We ran GW (G0W0@PBEsol) on β-GaS and found that its calculated direct gap E<sub>g</sub>,dir is 2.728 eV. Experiment gives it a smallest direct gap of 3.1 eV (hexagonal layered).

We ran PBE0@PBE on monoclinic LiNbO<sub>3</sub> (space group C2/m, No. 12) (+1% uniaxial deformation along [010], cell otherwise fixed) and found that its calculated direct gap E<sub>g</sub>,dir is 6.428 eV. Experimentally, unstrained LiNbO3 (R3c) has a smallest direct gap of 3.9 eV (single crystal, 298 K, direct transition).

We ran HSE06@PBE on tetragonal CdHgI<sub>4</sub> (space group P-4m2, No. 115) and found that its calculated direct gap E<sub>g</sub>,dir is 2.366 eV.

When monoclinic W<sub>2</sub>Se<sub>3</sub>S (space group Cm, No. 8) (biaxially strained by +0.8% in the (001) plane) is calculated with HSE06@PBE, the calculated direct gap E<sub>g</sub>,dir is 1.900 eV.

When monoclinic GaAlInB<sub>5</sub>N<sub>8</sub> (space group Pm, No. 6) is calculated with PBE+D3(BJ), the calculated direct gap E<sub>g</sub>,dir is 2.809 eV.

We ran HSE06@PBE on rhombohedral ZnSiO<sub>3</sub> (space group R32, No. 155) and found that its calculated direct gap E<sub>g</sub>,dir is 5.718 eV.

When tetragonal perovskite SrHfO<sub>3</sub> (+2.25% uniaxial deformation along [100], cell otherwise fixed) is calculated with WC, the calculated direct gap E<sub>g</sub>,dir is 3.883 eV. Measurements on SrHfO3 (Pnma) find a band gap of 6.1 eV (film, spectroscopic ellipsometry).

We ran r2SCAN+D3(BJ) on 2H-CuGaO<sub>2</sub> and found that its calculated direct gap E<sub>g</sub>,dir is 2.008 eV. When CuGaO2 (Pna21) is measured, the band gap is 1.47 eV (powder, diffuse reflectance absorption edge).

When CuAu-ordered InGaSb<sub>2</sub> (space group P-4m2, No. 115) is calculated with r2SCANh, the calculated direct gap E<sub>g</sub>,dir is 0.592 eV. As measured, Ga0.5In0.5Sb (alloy, F-43m) has a band gap of 0.43 eV.

We ran HSE on Cu2GaAlO4 (space group P-3m1) (+2.4% biaxial strain in the (0001) plane) and found that its calculated direct gap E<sub>g</sub>,dir is 4.196 eV.

When cubic VCoSi (space group F-43m, No. 216) is calculated with HSEsol, the calculated direct gap E<sub>g</sub>,dir is 1.956 eV.

When 2H-MoTe2 (space group P63/mmc) (+2% uniaxial strain along [11-20], other dimensions held) is calculated with HSE06@PBE, the calculated direct gap E<sub>g</sub>,dir is 1.314 eV. As measured, MoTe2 (P63/mmc) has a smallest direct gap of 1.06 eV (roughly, as the A exciton's energy, at an unstated temperature, by spectroscopic ellipsometry, on exfoliated multilayer flakes).

We ran PBE0@PBE on GeSi3O8 (space group Cmmm) (+1.6% biaxial strain in the (001) plane) and found that its calculated direct gap E<sub>g</sub>,dir is 6.491 eV.

We ran PBE+D3 on fluorite CdF2 (space group Fm-3m) (+2.4% biaxial strain in the (111) plane) and found that its calculated direct gap E<sub>g</sub>,dir is 3.318 eV. As measured, unstrained CdF2 (Fm-3m) has a smallest direct gap of 8.4 eV.

We ran MS2 on orthorhombic BC<sub>2</sub>P (space group Pmm2, No. 25) and found that its calculated direct gap E<sub>g</sub>,dir is 1.293 eV.

When half-Heusler NbRuSb is calculated with GGA-PBE, the calculated direct gap E<sub>g</sub>,dir is 1.426 eV.

We ran HSE on ScAlGa6O12 (space group P1) and found that its calculated direct gap E<sub>g</sub>,dir is 4.425 eV.

When rhombohedral GeTe (biaxially strained by +1.5% in the (0001) plane) is calculated with rSCAN, the calculated direct gap E<sub>g</sub>,dir is 0.838 eV.

When trigonal MgCdZn<sub>2</sub>O<sub>4</sub> (space group P3m1, No. 156) is calculated with HSE, the calculated direct gap E<sub>g</sub>,dir is 2.015 eV.

We ran HSE06@PBE on cubic B<sub>4</sub>SbAs<sub>3</sub> (space group P-43m, No. 215) and found that its calculated direct gap E<sub>g</sub>,dir is 1.777 eV.

We ran PBE0@PBE on trigonal Cd<sub>3</sub>SeTe<sub>2</sub> (space group P3m1, No. 156) (ε_[1-100] = +1%, uniaxial) and found that its calculated direct gap E<sub>g</sub>,dir is 1.571 eV.

When hexagonal GaN (space group P6<sub>3</sub>/mmc, No. 194) is calculated with r2SCAN+rVV10, the calculated direct gap E<sub>g</sub>,dir is 1.965 eV. As measured, GaN (P63mc) has a band gap of 3.45 eV (298 K, direct).

When trigonal InGa<sub>3</sub>SeS<sub>3</sub> (space group P3m1, No. 156) (biaxially strained by -0.8% in the (0001) plane) is calculated with HSE06@PBE, the calculated direct gap E<sub>g</sub>,dir is 2.115 eV.

When tetragonal Pb<sub>2</sub>InSbO<sub>6</sub> (space group P4/mmm, No. 123) (keeping the Pb<sub>2</sub>GaSbO<sub>6</sub> lattice) is calculated with AM05, the calculated direct gap E<sub>g</sub>,dir is 2.068 eV.